mercury cadmium selenide (HgCdSe2) (P3m1, no. 156) / Stillinger-Weber (force field) (remark: without LO-TO splitting) / top zone-centre optical mode 249 1/cm
tin silicide (SnSi3) (Fmm2, no. 42), +0.75% biaxial strain in the (010) plane / SevenNet-l3i5 (machine-learned potential) (remark: without LO-TO splitting) / top zone-centre optical mode 421 1/cm
CSi7 (P3m1, no. 156) / GFN1-xTB (tight binding) (remark: without LO-TO splitting) / top zone-centre optical mode 632 1/cm
SnPbHf2O6 (Amm2) / LDA (remark: without LO-TO splitting) / top zone-centre optical mode 774 1/cm
InBNP (P3m1, no. 156), -0.8% biaxial strain in the (0001) plane / GGA-PBEsol (remark: without LO-TO splitting) / top zone-centre optical mode 933 1/cm
ruthenium cobalt silicide (RuCoSi4) (P4/mmm, no. 123) / GGA-PBEsol (remark: without LO-TO splitting) / top zone-centre optical mode 386 1/cm
α-mercury(II) sulfide, -0.75% biaxial strain in the (10-10) plane / PBEsol+D3(BJ) (remark: without LO-TO splitting) / top zone-centre optical mode 312 1/cm [measured: unstrained HgS (cinnabar, P3121): highest zone-centre phonon = 347.6 cm⁻¹ (powder, Raman spectroscopy)]
Sc2InGaO6 (P-6m2) / GGA-PBE (remark: without LO-TO splitting) / top zone-centre optical mode 674 1/cm
lead iron tin oxide (PbFe2SnO6) (R3, no. 146) / PET-OMat-S (machine-learned potential) (remark: without LO-TO splitting) / top zone-centre optical mode 623 1/cm
hexagonal close-packed zinc metal / GGA-PBEsol (remark: without LO-TO splitting) / top zone-centre optical mode 159 1/cm [measured: highest zone-centre phonon = 4.57 THz (hcp, 80 K, Γ3+ mode)]
Zr-Ti-Cu compound ZrTiCu2 (P4mm, no. 99) / MACE-MPA-0 (machine-learned potential) (remark: without LO-TO splitting) / top zone-centre optical mode 225 1/cm
molybdenum(IV) telluride, nanosheet / LAK (remark: without LO-TO splitting) / top zone-centre optical mode 283 1/cm
Cd2STe (P3m1), +1.5% biaxial strain in the (0001) plane / GGA-PBEsol (remark: without LO-TO splitting) / top zone-centre optical mode 256 1/cm
carborundum (P-6m2, no. 187), +1% uniaxial strain along [1-100] / r2SCAN+rVV10 (remark: without LO-TO splitting) / top zone-centre optical mode 1012 1/cm [measured: unstrained SiC (3-layer polytype, F-43m): highest zone-centre phonon = 795 cm⁻¹ (Raman)]
gallium(III) antimonide (I4mm, no. 107), at 1.5 GPa / optB88-vdW (remark: without LO-TO splitting) / top zone-centre optical mode 173 1/cm [measured: GaSb (F-43m): highest zone-centre phonon = 226 cm⁻¹ (by Raman scattering, on a bulk sample)]
Cd2AsCl (P3m1, no. 156), -2% uniaxial strain along [0001] / MACE-MPA-0 (machine-learned potential) (remark: doubtful: it relaxed to a cell whose proportions differ from the given one's by over 8%; without LO-TO splitting) / top zone-centre optical mode 205 1/cm